First-principles data

r²SCAN run on nickel tantalum oxide (NiTaO₄) in P2/c, monoclinic finished: bulk modulus = 204 GPa
r²SCAN run on Ta-W compound Ta₅W₄ in I4/mmm, tetragonal finished: elongation of the equilibrium shape = 1.01, flatness of the equilibrium shape = 1, mean surface energy of the equilibrium shape = 3.07 J/m², formation energy of a 5 nm particle = 0.322 eV per atom, sphericity of the equilibrium shape = 0.95
r²SCAN run on Sc₃GeSe₂ in Immm, orthorhombic finished: mean surface energy of the equilibrium shape = 0.69 J/m², flatness of the equilibrium shape = 1.041, elongation of the equilibrium shape = 1.02, sphericity of the equilibrium shape = 0.82, formation energy of a 5 nm particle = -1.474 eV per atom
r²SCAN run on Hf2TiN in P63/mmc, (10-13) surface finished: surface energy = 2.01 J/m²
r²SCAN run on FeCoNi2 in P4/mmm finished: bulk modulus = 210 GPa
r²SCAN run on MgGa2GeN4 in I-42m finished: elongation of the equilibrium shape = 1, flatness of the equilibrium shape = 1, share of the equilibrium shape on its main form of face = 63 %, mean surface energy of the equilibrium shape = 2.02 J/m², formation energy of a 5 nm particle = -0.478 eV per atom, sphericity of the equilibrium shape = 0.908
r²SCAN+rVV10 run on Gd2C in R-3m finished: density = 7.80 g/cm³, energy above competing phases = -106 meV/atom, cohesive energy = 5.77 eV/atom, states at Fermi level = 0.37 per eV per atom
r²SCAN run on akimotoite (MgSiO3) in R-3, neutral Si vacancy finished: change of the net moment by a vacancy = 0.00 μB
r²SCANh run on Lu₃SbO₇ in Cmcm, orthorhombic finished: net magnetic moment = 0.00 μB per atom
r²SCAN run on GdB₂O₅H in P2₁/c, monoclinic finished: largest atomic moment = 6.85 μB, magnetisation = 0.00 T, lead of parallel spins over the best other order = -2 meV per magnetic atom
r²SCAN run on Zr-Pd compound Zr₇Pd₃ in P6₃mc, hexagonal finished: shear modulus = 26 GPa, Young's modulus = 71 GPa
r²SCAN+U run on Ca8La8Mn7Fe8VO48 in P1 finished: shear modulus = 94 GPa, Young's modulus = 242 GPa
r²SCAN run on Ti-Mn-Al compound TiMn₆Al₅ in Immm, orthorhombic finished: largest atomic moment = 3.38 μB, magnetisation = 1.25 T, size of the spin polarisation at Fermi level = 31 %, lead of parallel spins over the best other order = 39 meV per magnetic atom
r²SCAN run on Tb-Pd-Al compound TbPd₅Al₂ in I4/mmm, tetragonal, (114) surface, slab: large finished: adsorption energy of C by r2SCAN = 2.947 eV, adsorption energy of CH3 by r2SCAN = 0.47 eV, adsorption energy of C less that of CH3 by r2SCAN = 2.48 eV
HSE run on LaTa₂SbP₄O₂₄S₂ in P1, triclinic finished: computed least direct gap = 4.48 eV, computed band gap with spin-orbit coupling = 4.37 eV, density = 3.79 g/cm³, energy above competing phases = 42 meV/atom
r²SCAN+rVV10 run on hafnium oxide (Hf₄O) in Cmce, orthorhombic, (041) surface finished: work function = 4.00 eV
r²SCAN run on Pr-Ga compound PrGa₄ in Imma, orthorhombic finished: volume = 20.0 Å³ per atom
r²SCAN run on RuZn4 in I4/m, (231) surface finished: surface energy = 1.30 J/m²
r²SCAN run on Na9ScMo6O24 in R-3, (11-20) surface (remark: perhaps lowered by a distortion) finished: surface energy = 0.40 J/m²
RPBE run on Ti2MnFe3 in P63/mmc, (10-10) surface, slab: large finished: adsorption energy of O by RPBE = -2.59 eV
r²SCAN run on bismuth gold scandium sulfide (Bi₁₆AuSc₁₅S₄₈) in R3, rhombohedral finished: density = 4.98 g/cm³, energy above competing phases = 59 meV/atom, cohesive energy = 4.21 eV/atom, states at Fermi level = 0.00 per eV per atom
r²SCAN run on Mg6GaGe2 in P-62m finished: formation energy = -0.20 eV per atom
r²SCAN, against HSE06's band edges run on Ruddlesden-Popper Ba2ZrO4 in I4/mmm, interstitial Ag finished: defect's donor level, below the conduction-band bottom = 0.65 eV, defect's acceptor level, above the valence-band top = 3.95 eV, defect's deepest level, from the nearer band edge = 0.89 eV
r²SCAN+rVV10 run on potassium sodium gallium selenide (KNa₃Ga₄Se₆) in C2/m, monoclinic finished: shear modulus = 21 GPa, Young's modulus = 51 GPa
r²SCAN run on niobium tungsten boride (NbWB₂) in Amm2, orthorhombic, (013) surface finished: surface energy = 3.05 J/m²
r²SCAN run on Fe-Ga-Al compound FeGa₂Al₆ in P4/nbm, tetragonal finished: largest atomic moment = 1.17 μB, magnetisation = 0.00 T, size of the spin polarisation at Fermi level = 0.00 %, lead of parallel spins over the best other order = -30 meV per magnetic atom
HSE run on Ba₄Sb₂O in I4mm, tetragonal finished: volume = 36.5 Å³ per atom [expt.: Ba4Sb2O (I4/mmm): volume = 33.55 Å³/atom (diffraction)]
r²SCAN+rVV10 run on SrCaC₂O₆ in Pmc2₁, orthorhombic finished: formation energy = -2.49 eV per atom
DFT-LDA run on niobium nitride (Nb₃N) in Pnma, orthorhombic, (031) surface finished: work function = 4.35 eV
r²SCAN, with faces that a learned potential relaxed and DFT didn't run on tantalum gallium carbide (Ta₄GaC₃) in P6₃/mmc, hexagonal finished: formation energy of a 5 nm particle, from slabs that a learned potential relaxed and DFT didn't = -0.380 eV per atom
r²SCAN run on niobium platinum silicide (NbPtSi) in Pnma, orthorhombic, (112) surface finished: work function = 4.72 eV
r²SCAN+rVV10 run on In₂CuAsSe₂ in I4̄m2, tetragonal finished: density = 5.71 g/cm³, energy above competing phases = 9 meV/atom, cohesive energy = 3.45 eV/atom